DFT results

## ordered Sn0.1Si0.4Ge0.5 (#82)
r2SCAN results
volume: 23 Å³/atom

## TiVCu3In3 (#99)
PBEsol results
volume: 16 Å³/atom

## Pb2SrZr3O9 (#123)
SevenNet-l3i5 (machine-learned potential) results
volume: 15 Å³/atom

## HfMoN2 (#164), +1.6% isotropic strain within the (10-10) plane
PET-OMat-S (machine-learned potential) results
volume: 11 Å³/atom

## Ba3RuMn2O9 (#8)
PBE+U results
volume: 14 Å³/atom

## β-GaS (#194), +3% isotropic strain within the (0001) plane
PET-MAD-S 1.6+D3(BJ) (machine-learned potential) results
volume: 22 Å³/atom
observed: unstrained GaS (P63/mmc): volume = 21.57 Å³/atom (diffraction)

## TiC3O8 (#5)
SevenNet-l3i5+D3(BJ) (machine-learned potential) results
volume: 9 Å³/atom

## ordered Ca0.5Ba0.5ZrO3 (#123)
LDA results
volume: 14 Å³/atom

## Sn4GeSi7 (#8), [010] axis strained uniaxially by +2%
LDA results
volume: 24 Å³/atom

## FePt (#166)
PET-OMat-S (machine-learned potential) results
volume: 14 Å³/atom
observed: FePt (P4/mmm): volume = 13.70 Å³/atom (diffraction)

## KGaGeO4 (#173)
LDA results
volume: 15 Å³/atom

## CaMg2Bi2 (#164), [11-20] axis strained uniaxially by -4.5%
SevenNet-0 (machine-learned potential) results
volume: 31 Å³/atom
observed: unstrained CaMg2Bi2 (P-3m1): volume = 29.57 Å³/atom (173 K, diffraction)